Computed values

rSCAN gives YScAlInN4 (Cm) (-2.4% uniaxial strain along [001]) a calculated E_g^dir of 2.200 eV.
PBE predicts that MgGeN2 (R3m) (at 10 GPa) has a calculated E_g^dir of 0.419 eV. Experimentally, MgGeN2 (Pna21) has a band gap of 4.28 eV (film, optical transmittance).
rVV10 gives PbPdHfO4 (lead palladium hafnium oxide) (I4mm) (remark: doubtful: the gap is so narrow that the bands may be crossed or inverted) a calculated E_g^dir of 0.154 eV.
B3LYP predicts that Ca5As3H (P63/mcm) (+1% biaxial strain in the (0001) plane) has a calculated E_g^dir of 1.593 eV.
HSE06 predicts that AlBNP (Pmm2) has a calculated E_g^dir of 0.754 eV.
PBEsol gives SrHF (F-43m) (-1.5% biaxial strain in the (001) plane) a calculated E_g^dir of 4.497 eV.
GLLB-SC gives Mg3ZnO4 (magnesium zinc oxide) (Cmmm) (+1.5% uniaxial strain along [100]) a calculated E_g^dir of 5.675 eV.
HSE06 predicts that an isolated sheet of BiSb3S3Te3 (+3% biaxial strain in its plane) has a calculated E_g^dir of 1.335 eV.